Computed values

[PBEsol] Al2B3N5 (R3m), -2.25% biaxial strain in the (0001) plane: volume = 7.4 Å³ per atom
[SevenNet-0 (machine-learned potential)] Ta3Si (I4/mmm, #139): formation energy = -0.17 eV per atom [lab value: Ta3Si (P42/n): formation enthalpy -154 kJ/mol (298 K)]
[SCAN] GaAlAs2 (P3m1, #156), +1.5% isotropic strain within the (0001) plane: volume = 23.4 Å³ per atom
[HSE06] HfZrPd4 (F-43m, #216): calculated band gap = 0.00 eV
[rMGGAC] alpha-TeO2 (P4_12_12, #92), -3% isotropic strain within the (110) plane: calculated smallest direct gap = 3.662 eV [lab value: unstrained TeO2 (alpha-TeO2 (paratellurite), P41212): smallest direct gap 3.79 eV (powder, diffuse reflectance spectroscopy)]
[r²SCAN] ZrNiSb (P6_3mc, #186), with the lattice vectors of TiNiSb: resistivity from phonons at 300 K (in the basal plane) = 114.6 μΩ cm, resistivity from phonons at 300 K (along c) = 18.19 μΩ cm, electron-phonon coupling constant λ = 0.266, electrons' mean free path at 300 K = 6.746 nm
[HSE06] Nb3VAu4 (I4/mmm, #139): density of states within about 0.4 eV of the Fermi level = 0.573 states/eV per atom, spin polarisation near the Fermi level = -13.29 %, highest zone-centre vibration of the computed cell = 215.2 cm⁻¹, largest spin moment on one atom = 2.188 μB
[PBEsol] Be3Zn3S5Se (P3m1, #156), (0001) plane strained biaxially by +2%, remaining dimensions unchanged: energy relative to the unstrained cell = 7.900 meV/atom, mean in-plane stress, positive in tension = 3.542 GPa
[PET-OMAD-S (machine-learned potential)] L12 Au3Cu, -4.5% uniaxial deformation along [111], cell otherwise fixed: lowest optical phonon at the zone centre (negative if imaginary) = 92.39 cm⁻¹
[DD-r2SCANH] Ba2CaWO6 (C2/m, #12), +2% uniaxial deformation along [001]: calculated band gap = 5.27 eV [lab value: unstrained Ba2CaWO6 (I4/m): band gap 3.6 eV (powder, diffuse reflectance)]
[HSE06] TiCrRu2Ir4 (P4/mmm): calculated band gap = 0.00 eV
[DD-r2SCANH] Na2CdSTe (P3m1, #156), under +1.12% shear between [1-100] and [0001]: calculated smallest direct gap = 2.821 eV